NiCu5 (Cmmm), at 5 GPa by HSE06 hybrid DFT -> calculated band gap 0.00 eV
KAgC₂N₂ (R3̄m, rhombohedral), -2% uniaxial strain along [1-100] by DD-RSH-CAM -> calculated band gap 7.08 eV
aluminium tetraoxycarbide (Cmc2₁, orthorhombic), +2% biaxial strain in the (001) plane by DFT (PBEsol) -> calculated band gap 3.67 eV
KLaZrSnO₆ (P4̄2c, tetragonal) by r2SCAN meta-GGA -> calculated band gap 3.82 eV
Zr3VSe8 (R-3m) by TM -> calculated band gap 0.00 eV
TiTa₂VC₄ (R3m, rhombohedral) by r2SCAN meta-GGA -> calculated band gap 0.00 eV
SrSnNb₂O₆ (R3m, rhombohedral), at 4 GPa by HSE06 hybrid DFT -> calculated band gap 0.00 eV
Al5Ga3N8 (C222), +1.5% uniaxial strain along [100] by HSE06 hybrid DFT -> calculated band gap 3.73 eV
TaRhAu (I4mm, tetragonal) by DFT (PBEsol) -> calculated band gap 0.00 eV
elpasolite Cs₂NaYbCl₆ by HSE06 hybrid DFT (remark: doubtful: two programs disagree under PBEsol; 4f levels left out) -> calculated band gap 6.78 eV; vs experiment: Cs2NaYbCl6 (Fm-3m): optical gap = 4.12 eV (nanostructure, UV-vis absorption)
In₂Ga₅P₇ (R3m, rhombohedral), +4.5% uniaxial strain along [0001], other dimensions held by DFT (PBEsol) -> calculated band gap 0.45 eV
UAu₂Ge₂ (I4/mmm, tetragonal) by r²SCAN-L (remark: not the ground state) -> calculated band gap 0.00 eV
Sc₄N₂Te₃ (Pnma, orthorhombic), +3% uniaxial strain along [100], other dimensions held by r²SCANh -> calculated band gap 1.77 eV
NpCuPO (P4/nmm, tetragonal) by HSE06 hybrid DFT -> calculated band gap 0.00 eV
Mo₂RuNiSi₂ (R3m, rhombohedral) by r2SCAN meta-GGA -> calculated band gap 0.00 eV
Ba2IrPdO6 (Fm-3m) by mBEEF -> calculated band gap 0.00 eV
Pb3Nb2O8 (R-3m) by r2SCAN meta-GGA -> calculated band gap 3.43 eV; vs experiment: Pb3Nb2O8 (phase not stated): band gap = 2.72 eV
TaNb₂MoC₄ (Cm, monoclinic) by HSEsol -> calculated band gap 0.00 eV
FeB-type titanium monosilicide, +1.2% shear strain between [001] and [100] by N12 -> calculated band gap 0.00 eV; vs experiment: unstrained TiSi (Pnma): band gap = 0 eV (metallic, no gap)
AlScPt₂Ga₂ (P3̄m1, trigonal), on the lattice of MgScPt2Ga2 by DFT (PBEsol) -> calculated band gap 0.00 eV
BeMnS2 (I-42d), at 3 GPa by HSE06 hybrid DFT -> calculated band gap 3.82 eV
Al (Fm-3m), +2.25% shear strain between [001] and [110] by HISS -> calculated band gap 0.00 eV; vs experiment: unstrained Al (Fm-3m): band gap = 0 eV (a metal, no gap)
palladium monotelluride (P6₃mc, hexagonal) by HSE06 hybrid DFT (remark: doubtful: it relaxed to a cell whose proportions differ from the given one's by over 8%) -> calculated band gap 0.00 eV; vs experiment: PdTe (NiAs type, P63/mmc): band gap = 0 eV (a metal, no gap)
Mn₃Pt₄Ni₄ (Immm, orthorhombic), -1.5% biaxial strain in the (001) plane by DFT (PBEsol) (remark: not the ground state) -> calculated band gap 0.00 eV
AuCuO (P21/m) by DFT (PBEsol) -> calculated band gap 0.17 eV
ScMnGa (P4/nmm) by DFT (PBEsol) -> calculated band gap 0.00 eV
CuCNS (P6₃mc, hexagonal), +2.25% shear strain between [0001] and [11-20] by mTASK -> calculated band gap 2.96 eV; vs experiment: unstrained CuCNS (P63mc): band gap = 3.6 eV
Ti₅Se₄ (I4/m, tetragonal), at 7.5 GPa by HSE06 hybrid DFT -> calculated band gap 0.00 eV
Ba₂PtNiO₆ (Fm3̄m, cubic) by WC -> calculated band gap 0.00 eV
Sn₂ZrS₄Te₂ (P3̄m1, trigonal), at 8 GPa by rev-vdW-DF2 -> calculated band gap 0.00 eV
Sr₄Al₅Si (Amm2, orthorhombic) by r2SCAN meta-GGA -> calculated band gap 0.00 eV
ordered Cd₀.₂₅Hg₀.₇₅Te (I4̄2m, tetragonal), +1% biaxial strain in the (100) plane by DFT (PBEsol) -> calculated band gap 0.00 eV